Computed values

Compound, Symmetry, Theory, Remark, ΔE_f [eV atom⁻¹], observed
orthorhombic NiAl, "Pmmn, #59", RPBE, doubtful: it includes the strain energy of another functional's geometry, -0.43, NiAl (Pm-3m): formation enthalpy = -132.6 kJ/mol (solution calorimetry)
tetragonal FeCoB2, "I-4m2, #119", MACE-MPA-0 (machine-learned potential), -, -0.36, -
rhombohedral TaNbCN, "R3m, #160", DFT-PBEsol, -, -0.95, -
hexagonal Zr3C2, "P63/mmc, #194", DFT-PBE, -, -0.77, -
trigonal Hf5S8Se2, "P-3m1, #164", PBE+D3(BJ), -, -1.62, -
layered LiCrO2, R-3m, DFT-PBEsol, not the ground state, -2.11, -
rhombohedral MgZnSe2, "R-3m, #166", DFT-PBEsol, -, -0.81, -
orthorhombic Ta3NbC4, "Pmmm, #47", DFT-PBE, -, -0.66, -
PdAg7, Pmm2, PW91, doubtful: it includes the strain energy of another functional's geometry, 0.01, -
orthorhombic Hf2MoN3, "Immm, #71", DFT (LDA), -, -1.60, -
Sc2InGaN4, Cmmm, DFT (LDA), -, -1.22, -
tetragonal Ba2PTaO6, "P4/mmm, #123", DFT-PBE, -, -2.39, -